First-principles data

formula, symmetry, case, method, result, measured
zircon-type LuVO4, I41/amd, -, r2SCAN, direction-averaged phonon thermal conductivity of the isotopically pure crystal at 300 K from the Boltzmann transport equation with r2SCAN 6.87 W m⁻¹ K⁻¹; four-phonon scattering fraction for heat-carrying modes at 300 K from the Boltzmann transport equation with r2SCAN 7 %, -
monoclinic thallium actinium tin telluride Tl2Ac2SnTe5, "Cm, No. 8", -, "r2SCAN, of the electrons alone, at long wavelengths", Δn 0.091; index of refraction (n) 3.132, -
tetragonal InPb intermetallic, "I4_1/amd, No. 141", -, r2SCAN, heat of formation 0.0 eV atom⁻¹, "InPb (alloy, Fm-3m): formation enthalpy 0.01344 eV/atom (315 K, liquid tin solution calorimetry)"
CaBr2, P-3m1, -, HSE06, computed lowest direct bandgap 5.84 eV, -
cubic Li2RhGa intermetallic, "F-43m, No. 216", -, PBEsol, electron-phonon resistivity at 300 K 8 uOhm cm, -
orthorhombic Nb2O3BrCl3, "Pna2_1, No. 33", spin polarisation off, r2SCAN, ρ 3.10 g cm⁻³; E_coh 5.06 eV atom⁻¹, -
Lu6(BO3)4(CO3)2(C2O4), P21/c, compare: mixture, LDA, volume V calculated within the local density approximation (LDA) 11.74 A^3/atom; E_f (LDA) -2.876 eV atom⁻¹, -
orthorhombic rubidium strontium rhodium arsenide RbSrRh4As4, "Cmmm, No. 65", -, r2SCAN, bandwidth of hyperbolic dispersion 0.00 eV; CIELAB chroma 8; L* colour parameter 71; a* -7; CIELAB b* 4; lowest principal plasma energy 2.93 eV, -
SrSnS3, Pnma, -, HSE06, computed energy band gap 1.6 eV, -
orthorhombic thorium vanadium nitride ThVN3, "Pmc2_1, No. 26", -, r2SCAN, heat of formation -1.5 eV atom⁻¹, -
Cs2TlSbI6, C2/m, -, r2SCAN+rVV10, largest principal effective mass of holes 0.23 m0; energy separation to the next band at the valence band maximum 1.35 eV; closest approach in energy of the next band to the lowest conduction band in the vicinity of the CBM 0.04 eV; minimum energy spacing between the highest and second-highest valence bands near the band edge 1.26 eV; larger of the average electron and hole effective masses 0.27 m0, -
TlF, P-43m, -, the Bethe-Salpeter equation (on r2SCAN's bands), lowest singlet exciton binding energy from the Bethe–Salpeter equation 0.256 eV; energy of the first bright exciton relative to the lowest singlet exciton 4 meV; total oscillator strength of the lowest bright exciton 1.62 per nm³; energy of the lowest singlet exciton relative to the lowest triplet 70.2 meV, -